First-principles data

r2SCAN predicts that orthorhombic Al2 Be1 N4 Si1 [No. 31] has a computed direct band gap of 5.71 eV.
r2SCAN+rVV10 predicts that cubic Ca6 O8 Sn1 [No. 225] (non-spin-polarized) has a computed direct band gap of 3.84 eV.
HSE06 predicts that LiPbCl3 [R3c] has a computed direct band gap of 5.10 eV.
HSE06 gives CdI2-type GeS2 a computed direct band gap of 2.03 eV and a computed SOC-corrected band gap of 1.44 eV. Measurements on GeS2 (amorphous) find an optical gap of 3.07 eV.
HSE06 gives tetragonal Cl2 F1 H1 Ra2 [No. 129] a computed direct band gap of 5.26 eV.
HSE06 predicts that Kurrol's salt (NaPO3) [P21/c] has a computed direct band gap of 7.06 eV.
HSE06 gives rhombohedral Ag1 F6 Li3 [No. 146] a computed direct band gap of 3.70 eV.
HSE06 predicts that orthorhombic Cd2 Se3 Zn1 [No. 36] has a computed direct band gap of 1.78 eV. Experimentally, Cd2 Se3 Zn1 (alloy, P63mc) has a band gap of 1.99 eV (295 K, photoluminescence).
r2SCAN predicts that marokite-type Mn3O4 has a computed direct band gap of 1.00 eV.
HSE06 predicts that LiBiF4 [I41/a] has a computed direct band gap of 6.54 eV.
r2SCANh gives Mg2PN3 [Cmc21] a computed direct band gap of 5.77 eV, a density of 3.14 g/cm3 and an energy relative to the most stable decomposition products of -249 meV/atom.
HSE06 gives K3Cu3P2 [R-3m] a computed direct band gap of 2.08 eV.